DFT results

According to r2SCAN+rVV10, K2Li6ThTe6 (space group #148) has a ⟨γ⟩_Wulff of 0.37 J/m², a relative area of the most exposed facet family in the Wulff construction of 50 %, a flatness of the crystal's equilibrium form of 1.07, an equilibrium crystal shape (ECS) elongation of 1, an ECS sphericity of 0.91 and a formation energy of a 5 nm nanoparticle of -1.186 eV atom⁻¹.
At the HSE06 level, Be3Al2Si6O18 (space group P6/mcc) shows a calculated smallest direct band-gap energy Eg,dir of 7.33 eV. Measurements on Be3Al2Si6O18 (P6/mcc) find a band gap of 8.9 eV (single crystal, 300 K, estimate from VUV reflection and luminescence excitation spectra).
At the r2SCAN+rVV10 level, ordered SiTeSe0.5S0.5 (space group #5) shows an E_f of -0.31 eV atom⁻¹.
According to r2SCAN+D4, BiAuTe (space group #156) has a mass density of 10.98 g/cc and a DOS(EF) of 0.349 per eV per atom.
At the r2SCAN level, Ta8Mo4AsS23 (space group #8) shows a cell volume per atom of 20.0 Å^3/atom.
At the r2SCAN+rVV10 level, CdZnGa3As3Se2 (space group #8) shows a cell volume per atom of 23.5 Å^3/atom.
According to r2SCAN, Hf5Nb2C6O2 (space group #166) has an E_f of -1.45 eV atom⁻¹.
According to r2SCAN, ZrGeO3 (space group #15) has a total magnetic moment per atom of 0.00 Bohr magnetons per atom.
At the r2SCAN level, the (131) surface of Ti4Ta2C5 (space group C2/m) shows an electron work function of 3.86 eV.
At the r2SCAN level, Y6Cu16Zn7 (space group #225) shows a mass density of 7.33 g/cc, an energy relative to competing phases of 19 meV/atom, a cohesive energy (E_coh) of 3.62 eV atom⁻¹ and a DOS(EF) of 0.49 per eV per atom.
According to the study of a defect (r2SCAN, against HSE06's band edges), O vacancy in CaNdScO4 (space group Pnma) has an energy to form one oxygen vacancy in the most reducing (O-poor) limit, with the Fermi level at the centre of the band gap of -1.99 eV.
At the r2SCAN level, ordered ZrGa0.5Al1.5 (space group #194) shows a cell volume per atom of 17.4 Å^3/atom.
At the r2SCAN level, cation-ordered rock-salt Li3NbO4 shows an EST (electron) of 0.64 eV, an electron polaron level below the CBM of 1.83 eV and a depth of the self-trapped electron level on Nb of 1.83 eV.
At the r2SCAN+U level, FeV2O4 (space group Fd-3m) shows a cell volume per atom of 10.9 Å^3/atom. Measurements on it find a volume of 10.79 Å³/atom (diffraction).
According to HSE06, Sc2Te2Se (space group #70) has a calculated band gap Eg of 0.85 eV.
According to r2SCAN, the Pt2In3 (01-18) surface (space group #164) has an electron work function of 4.49 eV.